DFT results

Within HSE06, BaAs2 [P21/c] is found to have a calculated VBM–CBM gap of 0.91 eV.
Within HSE06, LiSrCaMg2AlN4 [C2/m] is found to have a calculated VBM–CBM gap of 2.73 eV.
Within HSE06, Y2BeS4 [Pnma] is found to have a calculated VBM–CBM gap of 3.44 eV.
Within r²SCAN, LaRu [Cmcm] is found to have a calculated VBM–CBM gap of 0.00 eV.
Within HSE06, CoInGaO4 [P2/m] is found to have a calculated VBM–CBM gap of 2.12 eV.
Pr8CoV3O16(AsO4)4 [I-42m] (start: r²SCAN) was studied in GW (G0W0 from r2SCAN) (remark: 4f levels left out), where its calculated VBM–CBM gap equals 2.79 eV.
Be27PoS26 [R3m] was studied in HSE06, where its calculated VBM–CBM gap equals 2.92 eV.
When CeO2 (Fm-3m) is measured, the band gap is 3.2 eV (cubic). Within HSE06, ceria (CeO2) [Fm-3m] is found to have a calculated VBM–CBM gap of 3.52 eV.
Within HSE06, Li3La3Sb4 [I-43d] is found to have a calculated VBM–CBM gap of 0.58 eV.
Within r²SCAN, RuOsSi3 [Pbcn] is found to have a calculated VBM–CBM gap of 0.89 eV.
Within B3LYP, Rh16(BSO2)(BO3)15 [P1] is found to have a calculated VBM–CBM gap of 2.50 eV.
ZnBeTe2 [P-4m2] was studied in G0W0 with spin-orbit coupling, where its calculated VBM–CBM gap equals 2.72 eV.
Ti23N30 [C2/m] was studied in r²SCAN, where its calculated VBM–CBM gap equals 0.00 eV.
CaGa2As2 [R-3m] was studied in HSE06, where its calculated VBM–CBM gap equals 0.41 eV.
Within HSE06, ZnBeO2 [I-42d] is found to have a calculated VBM–CBM gap of 4.60 eV.
K8Ba8Nb8TeS31 [Pm] was studied in HSEsol, where its calculated VBM–CBM gap equals 2.75 eV.
PdSnIrSbS2 [Pca21] was studied in HSE06, where its calculated VBM–CBM gap equals 0.87 eV.
CaPbN2 [R-3m] was studied in HSE06, where its calculated VBM–CBM gap equals 1.00 eV.
Lu14Si14O47 [C2/m] was studied in HSE06, where its calculated VBM–CBM gap equals 5.29 eV.
Within G0W0 with spin-orbit coupling, CsRb2VSe3S [Pnma] is found to have a calculated VBM–CBM gap of 2.85 eV.
NiIrSb2 [Pnnm] was studied in r2SCAN+rVV10, where its calculated VBM–CBM gap equals 0.00 eV.
Within an optimally tuned hybrid with spin-orbit coupling, MoPoO5 [P2_1/c] is found to have a calculated VBM–CBM gap of 3.37 eV.
Measurements on Ca3SiO (Pnma) find a band gap of 0.87 eV (powder, diffuse reflectance). Within HSE06, Ca3SiO [R-3] is found to have a calculated VBM–CBM gap of 0.00 eV.
TlBO3 [Pnma] was studied in HSE06, where its calculated VBM–CBM gap equals 1.33 eV.